{"formula": "LiTiIrSi", "sg": "F-43m", "case": "temperature: 300", "xc": "Boltzmann equation in PET-OMat, on a structure that the potential relaxed and DFT didn't", "wave-like tunneling fraction of κL at 300 K from the Boltzmann transport equation with a machine learning potential [%]": 1.00, "4-phonon scattering normalised by total scattering for heat-transporting modes at 300 K (phonon Boltzmann equation, MLFF) [%]": 5.0, "phonon MFP at 50% of cumulative κL at 300 K from the Boltzmann transport equation with an MLIP [nm]": 99.6, "κ_lat (a axis, 300 K, MLIP-BTE) [W/(m·K)]": 20.14, "κL along b at 300 K (BTE, MLIP) [W/(m·K)]": 20.14, "lattice thermal conductivity κL in the c direction at 300 K from the phonon BTE with a machine learning interatomic potential [W/(m·K)]": 20.14}
{"formula": "ScAlO3 (scandium aluminum oxide)", "sg": "C2/m", "case": "temperature: 300, grain: 20", "xc": "Boltzmann equation in PET-MAD, on a structure that the potential relaxed and DFT didn't", "wave-like tunneling fraction of κL at 300 K from the Boltzmann transport equation with a machine learning potential [%]": 1.51, "4-phonon scattering normalised by total scattering for heat-transporting modes at 300 K (phonon Boltzmann equation, MLFF) [%]": 3.3, "phonon MFP at 50% of cumulative κL at 300 K from the Boltzmann transport equation with an MLIP [nm]": 46.7, "κ_lat (a axis, 300 K, MLIP-BTE) [W/(m·K)]": 15.06, "κL along b at 300 K (BTE, MLIP) [W/(m·K)]": 34.15, "lattice thermal conductivity κL in the c direction at 300 K from the phonon BTE with a machine learning interatomic potential [W/(m·K)]": 21.29}
{"formula": "CaSe (calcium selenide)", "sg": "P63/mmc", "case": "temperature: 300", "xc": "Boltzmann equation in PET-MAD, on a structure that the potential relaxed and DFT didn't", "wave-like tunneling fraction of κL at 300 K from the Boltzmann transport equation with a machine learning potential [%]": 1.37, "4-phonon scattering normalised by total scattering for heat-transporting modes at 300 K (phonon Boltzmann equation, MLFF) [%]": 9.6, "phonon MFP at 50% of cumulative κL at 300 K from the Boltzmann transport equation with an MLIP [nm]": 20.6, "κ_lat (a axis, 300 K, MLIP-BTE) [W/(m·K)]": 6.86, "κL along b at 300 K (BTE, MLIP) [W/(m·K)]": 6.86, "lattice thermal conductivity κL in the c direction at 300 K from the phonon BTE with a machine learning interatomic potential [W/(m·K)]": 8.52}
{"formula": "CuScO2 (copper scandium oxide)", "sg": "R-3m", "case": "temperature: 300", "xc": "Boltzmann equation in PET-MAD, on a structure that the potential relaxed and DFT didn't", "wave-like tunneling fraction of κL at 300 K from the Boltzmann transport equation with a machine learning potential [%]": 0.70, "4-phonon scattering normalised by total scattering for heat-transporting modes at 300 K (phonon Boltzmann equation, MLFF) [%]": 15.0, "phonon MFP at 50% of cumulative κL at 300 K from the Boltzmann transport equation with an MLIP [nm]": 72.7, "κ_lat (a axis, 300 K, MLIP-BTE) [W/(m·K)]": 18.49, "κL along b at 300 K (BTE, MLIP) [W/(m·K)]": 18.49, "lattice thermal conductivity κL in the c direction at 300 K from the phonon BTE with a machine learning interatomic potential [W/(m·K)]": 34.81}
{"formula": "Mg2ZnVO4 (magnesium zinc vanadium oxide)", "sg": "P4/mmm", "case": "temperature: 300", "xc": "Boltzmann equation in PET-OMat, on a structure that the potential relaxed and DFT didn't", "wave-like tunneling fraction of κL at 300 K from the Boltzmann transport equation with a machine learning potential [%]": 4.88, "4-phonon scattering normalised by total scattering for heat-transporting modes at 300 K (phonon Boltzmann equation, MLFF) [%]": 9.7, "phonon MFP at 50% of cumulative κL at 300 K from the Boltzmann transport equation with an MLIP [nm]": 50.1, "κ_lat (a axis, 300 K, MLIP-BTE) [W/(m·K)]": 12.03, "κL along b at 300 K (BTE, MLIP) [W/(m·K)]": 12.03, "lattice thermal conductivity κL in the c direction at 300 K from the phonon BTE with a machine learning interatomic potential [W/(m·K)]": 11.77}
{"formula": "Sr2CaHgHf2ZrTiO12", "sg": "P1", "case": "temperature: 300", "xc": "Boltzmann equation in PET-MAD, on a structure that the potential relaxed and DFT didn't", "wave-like tunneling fraction of κL at 300 K from the Boltzmann transport equation with a machine learning potential [%]": 44.27, "4-phonon scattering normalised by total scattering for heat-transporting modes at 300 K (phonon Boltzmann equation, MLFF) [%]": 10.6, "phonon MFP at 50% of cumulative κL at 300 K from the Boltzmann transport equation with an MLIP [nm]": 2.2, "κ_lat (a axis, 300 K, MLIP-BTE) [W/(m·K)]": 1.62, "κL along b at 300 K (BTE, MLIP) [W/(m·K)]": 1.78, "lattice thermal conductivity κL in the c direction at 300 K from the phonon BTE with a machine learning interatomic potential [W/(m·K)]": 1.68}
{"formula": "AlZnAsSe", "sg": "P3m1", "case": "temperature: 300, grain: 20", "xc": "Boltzmann equation in PET-MAD, on a structure that the potential relaxed and DFT didn't", "wave-like tunneling fraction of κL at 300 K from the Boltzmann transport equation with a machine learning potential [%]": 0.23, "4-phonon scattering normalised by total scattering for heat-transporting modes at 300 K (phonon Boltzmann equation, MLFF) [%]": 10.9, "phonon MFP at 50% of cumulative κL at 300 K from the Boltzmann transport equation with an MLIP [nm]": 128.5, "κ_lat (a axis, 300 K, MLIP-BTE) [W/(m·K)]": 18.94, "κL along b at 300 K (BTE, MLIP) [W/(m·K)]": 18.94, "lattice thermal conductivity κL in the c direction at 300 K from the phonon BTE with a machine learning interatomic potential [W/(m·K)]": 15.64}
{"formula": "AlNbO3 (aluminum niobium oxide)", "sg": "Pmn21", "case": "temperature: 300", "xc": "Boltzmann equation in PET-MAD, on a structure that the potential relaxed and DFT didn't", "wave-like tunneling fraction of κL at 300 K from the Boltzmann transport equation with a machine learning potential [%]": 0.36, "4-phonon scattering normalised by total scattering for heat-transporting modes at 300 K (phonon Boltzmann equation, MLFF) [%]": 1.9, "phonon MFP at 50% of cumulative κL at 300 K from the Boltzmann transport equation with an MLIP [nm]": 51.1, "κ_lat (a axis, 300 K, MLIP-BTE) [W/(m·K)]": 66.13, "κL along b at 300 K (BTE, MLIP) [W/(m·K)]": 7.59, "lattice thermal conductivity κL in the c direction at 300 K from the phonon BTE with a machine learning interatomic potential [W/(m·K)]": 48.98}
{"formula": "PtSe2", "sg": "P63/m", "case": "temperature: 300", "lab value": "PtSe2 (P-3m1): thermal conductivity = 40.42 W/(m K) (in the basal plane, 59 nm thick flake, from Eg mode, optothermal Raman), thermal conductivity = 4.6 W/(m K) (give or take 0.7, along c, at room temperature, by frequency-domain thermoreflectance, on a bulk crystal)", "xc": "Boltzmann equation in PET-MAD, on a structure that the potential relaxed and DFT didn't", "wave-like tunneling fraction of κL at 300 K from the Boltzmann transport equation with a machine learning potential [%]": 0.68, "4-phonon scattering normalised by total scattering for heat-transporting modes at 300 K (phonon Boltzmann equation, MLFF) [%]": 3.6, "phonon MFP at 50% of cumulative κL at 300 K from the Boltzmann transport equation with an MLIP [nm]": 92.9, "κ_lat (a axis, 300 K, MLIP-BTE) [W/(m·K)]": 7.00, "κL along b at 300 K (BTE, MLIP) [W/(m·K)]": 7.00, "lattice thermal conductivity κL in the c direction at 300 K from the phonon BTE with a machine learning interatomic potential [W/(m·K)]": 32.14}
{"formula": "CuAuO2", "sg": "P21/c", "case": "temperature: 300", "xc": "Boltzmann equation in PET-MAD, on a structure that the potential relaxed and DFT didn't", "wave-like tunneling fraction of κL at 300 K from the Boltzmann transport equation with a machine learning potential [%]": 1.55, "4-phonon scattering normalised by total scattering for heat-transporting modes at 300 K (phonon Boltzmann equation, MLFF) [%]": 17.4, "phonon MFP at 50% of cumulative κL at 300 K from the Boltzmann transport equation with an MLIP [nm]": 17.9, "κ_lat (a axis, 300 K, MLIP-BTE) [W/(m·K)]": 8.52, "κL along b at 300 K (BTE, MLIP) [W/(m·K)]": 8.68, "lattice thermal conductivity κL in the c direction at 300 K from the phonon BTE with a machine learning interatomic potential [W/(m·K)]": 11.29}
{"formula": "Al3Tl4Si3O12F", "sg": "P-43n", "case": "temperature: 300", "xc": "Boltzmann equation in PET-MAD, on a structure that the potential relaxed and DFT didn't", "wave-like tunneling fraction of κL at 300 K from the Boltzmann transport equation with a machine learning potential [%]": 39.96, "4-phonon scattering normalised by total scattering for heat-transporting modes at 300 K (phonon Boltzmann equation, MLFF) [%]": 17.6, "phonon MFP at 50% of cumulative κL at 300 K from the Boltzmann transport equation with an MLIP [nm]": 2.2, "κ_lat (a axis, 300 K, MLIP-BTE) [W/(m·K)]": 1.34, "κL along b at 300 K (BTE, MLIP) [W/(m·K)]": 1.34, "lattice thermal conductivity κL in the c direction at 300 K from the phonon BTE with a machine learning interatomic potential [W/(m·K)]": 1.34}
{"formula": "Al3Ga3Sr3BaO12Te", "sg": "R3", "case": "temperature: 300", "xc": "Boltzmann equation in PET-MAD, on a structure that the potential relaxed and DFT didn't", "wave-like tunneling fraction of κL at 300 K from the Boltzmann transport equation with a machine learning potential [%]": 51.59, "4-phonon scattering normalised by total scattering for heat-transporting modes at 300 K (phonon Boltzmann equation, MLFF) [%]": 13.0, "phonon MFP at 50% of cumulative κL at 300 K from the Boltzmann transport equation with an MLIP [nm]": 1.1, "κ_lat (a axis, 300 K, MLIP-BTE) [W/(m·K)]": 0.68, "κL along b at 300 K (BTE, MLIP) [W/(m·K)]": 0.68, "lattice thermal conductivity κL in the c direction at 300 K from the phonon BTE with a machine learning interatomic potential [W/(m·K)]": 1.06}